With PBE, we obtain for MgZnW2O8 (P2) (+3% biaxial strain in the (001) plane) (remark: without LO-TO splitting) a top zone-centre optical mode of 861 cm-1.

With MACE-MPA-0 (machine-learned potential), we obtain for Sn2Cu3Pd3 (Pmm2) (remark: without LO-TO splitting) a top zone-centre optical mode of 192 cm-1.

Calculations on Ag3Ni (P4/mmm) with EAM (force field) (remark: without LO-TO splitting) yield a top zone-centre optical mode of 207 cm-1.

With SevenNet-0 (machine-learned potential), we obtain for Sn2Co3Te2 (R-3m) (remark: without LO-TO splitting) a top zone-centre optical mode of 310 cm-1.

Calculations on ordered AlP0.6As0.4 (I-4m2) with GFN1-xTB (tight binding) (remark: without LO-TO splitting) yield a top zone-centre optical mode of 420 cm-1.

Calculations on Bi5AsSe3Te3 (P3m1) with rVV10 (remark: without LO-TO splitting) yield a top zone-centre optical mode of 171 cm-1.

With PBE+D3(BJ), we obtain for ZrS2 (P-3m1) (remark: without LO-TO splitting) a top zone-centre optical mode of 324 cm-1. Experimentally, it has a highest zone-centre phonon of 332.7 cm⁻¹ (1T trigonal (phase I), powder, Raman scattering).

Calculations on ScBi2GaO6 (R-3) (on the lattice of ScBi2AlO6) with PBEsol (remark: without LO-TO splitting) yield a top zone-centre optical mode of 709 cm-1.